{"formula": "PbGaEu", "sg": "P6₃/mmc", "xc": "PBEsol", "remark": "doubtful", "density of electronic states g(E) within roughly 0.4 eV on either side of the Fermi level [states/eV per atom]": 1.910}
{"formula": "AuPd₃Lu", "sg": "P-1", "xc": "PET-OMAD-S (machine-learned potential)", "modulus of rigidity (Hill average) [GPa]": 47.53, "E_VRH [GPa]": 128.4, "highest Γ-point phonon frequency of the simulation cell [cm⁻¹]": 164.4, "energy per atom referenced to the Cm atomic arrangement [meV atom⁻¹]": 11.60, "νH": 0.351, "polycrystalline longitudinal sound velocity [km s⁻¹]": 3.876}
{"formula": "A15 Mo3Ge", "sg": "Pm-3n", "xc": "r²SCAN", "cell volume per atom [Å^3/atom]": 15.1}
{"formula": "AuIr₃", "sg": "I4/mmm", "case": "using the Ir₃Rh cell parameters", "xc": "r²SCAN", "mean nearest-neighbour distance [angstrom]": 2.714, "average of the 12 shortest interatomic distances from the Au site [angstrom]": 2.715}
{"formula": "Cd5ZnS2Te4", "sg": "Cm", "case": "+1.5% biaxial strain in the (001) plane", "xc": "PBEsol", "calculated band gap Eg [eV]": 0.47}
{"formula": "LaLuAl2O6", "sg": "P4/mmm", "xc": "HSE06", "cell volume per atom [Å^3/atom]": 10.3}
{"formula": "CaMoO4", "sg": "I41/a", "case": "at 16 GPa", "experimental value": "CaMoO4 (tetragonal scheelite, I41/a) at ambient pressure: band gap 4.5 eV (single crystal, optical absorption)", "xc": "DD-RSH-CAM", "calculated band gap Eg [eV]": 6.22}
{"formula": "Cu₃Ti₅", "sg": "P4/mmm", "xc": "r²SCAN", "E_form [eV per atom]": -0.10}
{"formula": "Ga₂Mo₂C", "sg": "P6₃/mmc", "xc": "r²SCAN", "cell volume per atom [Å^3/atom]": 14.5}
{"formula": "NiTaTiGe₅", "sg": "P4/mmm", "xc": "WC", "density of electronic states g(E) within roughly 0.2 eV on either side of the Fermi level [states/eV per atom]": 0.576}
{"formula": "C₂H₄O₂SSe", "sg": "Pc", "case": "-1% uniaxial strain parallel to [010]", "experimental value": "C2H4O2SSe (Pc): a = 5.62, b = 5.429 Å (single crystal, 173 K, single-crystal X-ray diffraction, on the paper's own axes)", "xc": "HSE06+D3", "lattice parameter a [angstrom]": 5.701, "b lattice parameter [angstrom]": 5.355, "c-axis lattice parameter [angstrom]": 8.879, "mass per unit volume [g cm⁻³]": 2.389, "mean nearest-neighbour distance [angstrom]": 1.278, "minimum first-shell coordination distance d_min of O [angstrom]": 1.432}
{"formula": "Cd2Zn2SeTe3", "sg": "Fmm2", "xc": "PET-OMAD-S (machine-learned potential)", "modulus of rigidity (Hill average) [GPa]": 18.09, "E_VRH [GPa]": 48.03, "νH": 0.328, "polycrystalline longitudinal sound velocity [km s⁻¹]": 3.501, "isotropic aggregate VS [km s⁻¹]": 1.772, "elastic-constant Debye temperature TD [K]": 191.5}